r²SCAN predicts that Li2MgCdHfO5 (space group Cm, No. 8) has an incompressibility of 132 GPa.

r2SCAN+U gives V2SiO4 (space group Imma) an incompressibility of 185 GPa.

r²SCAN gives bismuth sesquioxide (space group R3, No. 146) an incompressibility of 20 GPa. In experiments on Bi2O3 (alpha, monoclinic, P21/c), the bulk modulus is 85.4 GPa (powder, 300 K, high-pressure synchrotron XRD).

r2SCAN+rVV10 predicts that ZrOS (space group P213) has an incompressibility of 147 GPa.

r2SCAN+U gives RbFe5Ti5F36 (space group P2/m, No. 10) an incompressibility of 12 GPa.

r2SCAN+D4 predicts that Bi2Se3 (space group R-3c) has an incompressibility of 50 GPa. As measured, Bi2Se3 (rhombohedral tetradymite, R-3m) has a bulk modulus of 53 GPa (300 K, high-pressure powder XRD).

r²SCAN gives Mg3Hf5B8 (space group P-3m1, No. 164) an incompressibility of 138 GPa.

r²SCAN gives Ca3ScPS3 (space group P4/mmm, No. 123) an incompressibility of 70 GPa.

r2SCAN+rVV10 predicts that rock salt rubidium fluoride has an incompressibility of 33 GPa. When it is measured, the bulk modulus is 28.02 GPa (rock salt, single crystal, 300 K, adiabatic, ultrasonic pulse).

r2SCAN+rVV10 gives CoGa3O6 (space group P-6m2) an incompressibility of 211 GPa.

r2SCAN+U gives YCuCdAs2 (space group P3m1, No. 156) an incompressibility of 60 GPa.

r2SCAN+rVV10 gives Tl2SnS3 (space group Pnma, No. 62) an incompressibility of 28 GPa.

r²SCAN gives Ca2MoO4 (space group Fd-3m, No. 227) an incompressibility of 129 GPa.

r²SCAN gives Sc3ZrO (space group Cm, No. 8) an incompressibility of 90 GPa.

r²SCAN gives alpha-PbO2-type magnesium difluoride an incompressibility of 102 GPa. Experiment gives MgF2 (Pbcn) a bulk modulus of 69 GPa (α-PbO2 type).

r²SCAN predicts that Co3Ni6Pd2H5 (space group P-3m1, No. 164) has an incompressibility of 201 GPa.